compound, symmetry, theory, mean atomic volume [Å³ per atom], measured
intermetallic GdYAgIn, F-43m, r²SCAN, 26, -
bismuth copper tin sulfide (BiCuSnS4), Imma, r²SCAN, 23, -
CuAl2CrTi2S8, Cm, r²SCAN, 18, -
Ba2CuAg, Pmc21, r²SCAN, 34, -
K2Pd(SCN)4, P21/c, r²SCAN, 20, "volume 19.96 Å³/atom (200 K, diffraction)"
RbKSn2Bi2, P3m1, r2SCAN+rVV10, 39, -
sodium cerium copper telluride (NaCeCuTe3), Cmcm, r2SCAN+rVV10, 29, -
Ca2LaCu2GaO7, Ima2, r²SCAN, 13, -
C14H8Br2S2, C2/c, r2SCAN+rVV10, 12, -
Na2CuMnI6, R3, r2SCAN+U+rVV10, 34, -
intermetallic Zr9Mo4Rh, P6_3/mmc, r²SCAN, 21, -
I2BrCl, Cmc2_1, r2SCAN+rVV10, 38, -
Ba4TbSbO8, Cmmm, r²SCAN, 17, -
intermetallic Sr2NiAuIn4, Amm2, r²SCAN, 25, -
Sc4IrZnGa2, R-3m, r²SCAN, 18, -
francium mercury selenide (Fr2HgSe2), Pbam, r2SCAN+rVV10, 42, -
iron germanide (Fe6Ge5), C2/m, r²SCAN, 13, -
V12IrAl3, Pmmm, r²SCAN, 14, -
yttrium chromium titanium oxide (YCrTiO5), Pbam, r2SCAN+U, 11, -
Cs4PdAs2S8, P-1, r2SCAN+rVV10, 31, -
SrSeO3, P2_1/c, r2SCAN+rVV10, 15, "SrSeO3 (P21/m): volume 15.29 Å³/atom (295 K, diffraction)"
Ba2Pd2Sb, C2/c, r2SCAN+rVV10, 27, -
ZrFe4Pd, F-43m, r²SCAN, 14, -
barium neptunium vanadium sulfide (Ba2NpVS6), C2/m, r²SCAN, 24, -